DFT results

crystal & space group & case & theory & average volume per atom [A^3/atom] & observed \\
\hline
ordered RuGe0.25Si0.75 & R3 & (0001) in-plane biaxial strain of -1% & DFT (PBEsol) & 13.0 & - \\
Cl4Cs6O & R-3c & uniaxial [0001] strain of +2% & r2SCAN meta-GGA & 39.4 & unstrained Cl4Cs6O (R-3c): volume = 38.18 Å³/atom (diffraction) \\
CdMgS4Zn2 & P3m1 & uniaxial [0001] strain of -3% & DFT (PBEsol) & 21.1 & - \\
Ba2LaNbO6 & C2/m & -3% biaxial strain in the (100) plane & PET-OMAD-S+D3(BJ) (machine-learned potential) & 15.2 & unstrained Ba2LaNbO6 (C2/m): volume = 15.61 Å³/atom (300 K, diffraction) \\
FeMnNi2P2 & Pmn21 & - & DFT (PBEsol) & 10.6 & - \\
δ-tantalum(III) nitride & Fm-3m & - & revPBE & 10.9 & TaN (P6/mmm): volume = 11.31 Å³/atom (diffraction) \\
CdMnSe2 & C2/m & (010) in-plane biaxial strain of +0.5% & PET-OMat-S (machine-learned potential) & 22.2 & - \\
Ge3Si5 & P3m1 & - & DFT (PBE) & 21.7 & - \\
Fe2Mn & Cmmm & (001) in-plane biaxial strain of +1% & MEAM (force field) & 12.1 & - \\
Cs2IBr & P4/mmm & - & DFT (PBEsol) & 42.1 & - \\
SiGe & P3m1 & +1% biaxial strain in the (0001) plane & DFT (PBEsol) & 21.8 & - \\
ordered Mg0.25Zn0.75O & Amm2 & uniaxial [010] strain of -3.6% & DFT (PBEsol) & 11.7 & - \\